Computed values

Within PW91, alpha-Si3N4 is found to have a calculated smallest direct gap of 4.762 eV. Measurements on it find an optical gap of 5.6 eV (powder, diffuse reflectance edge).
Within DFT (LDA), rock-salt RbH in Fm-3m (-2% (001) biaxial strain) is found to have a calculated smallest direct gap of 2.453 eV. When unstrained RbH (Fm-3m) is measured, the band gap is 4.91 eV (powder, optical transmission).
Within HSE06@PBE, a sheet of Sn3Se4S2 (+2% uniaxial strain in its plane, at right angles to a shortest lattice vector, other dimensions held) is found to have a calculated smallest direct gap of 1.926 eV.
Within HSE06@PBE, ordered Ga0.75Al0.25N in Pmc2_1 is found to have a calculated smallest direct gap of 3.471 eV. Experiment gives Ga0.75Al0.25N (alloy, P63mc) a band gap of 3.95 eV (film, 106 nm, 300 K, spectroscopic ellipsometry).
Within PBE0@PBE, SiC3 in R3m is found to have a calculated smallest direct gap of 4.846 eV.
Within GW (G0W0@PBE), SnC7 in P-43m is found to have a calculated smallest direct gap of 2.400 eV.
AgCuO in Cmme was studied in GW (G0W0@PBE) (remark: doubtful: the step to a band edge, which was taken from another method's bands, may not hold here), where its calculated smallest direct gap equals 0.867 eV.
IF3 in Cmc2_1 (applied [001]–[010] shear of +4.5%) was studied in HSE06@PBE, where its calculated smallest direct gap equals 3.285 eV.
Within HSE06@PBE, HfGeO4 in Cmmm (-2.4% (010) biaxial strain) is found to have a calculated smallest direct gap of 3.801 eV.
Within HSE06@PBE, GeSi5N8 in R-3m (+2.4% biaxial strain in the (0001) plane, other dimensions held) is found to have a calculated smallest direct gap of 3.268 eV.
LaYLu2O6 in P4/mmm was studied in DFT-HSE06, where its calculated smallest direct gap equals 2.971 eV.
ScInO3 in R3c (+0.5% (10-10) biaxial strain) was studied in HSEsol, where its calculated smallest direct gap equals 4.302 eV.
TiO2-II in Pbcn (-0.5% (001) biaxial strain) was studied in HSEsol, where its calculated smallest direct gap equals 4.119 eV. In experiments on unstrained TiO2 (anatase, I41/amd), the smallest direct gap is 3.98 eV (experiment quoted from earlier work).
Within HSE06@PBE, a nanosheet of SnO (+1% in-plane uniaxial strain perpendicular to the shortest lattice vector) is found to have a calculated smallest direct gap of 3.574 eV.
Within HSE06@PBE, SnGeSiSe6 in Cc is found to have a calculated smallest direct gap of 2.095 eV.
Within DFT-PBE, Sc2O3 in R-3c (on the lattice of In2O3) is found to have a calculated smallest direct gap of 3.869 eV. When unstrained Sc2O3 (Ia-3) is measured, the band gap is 6.0 eV (approximate).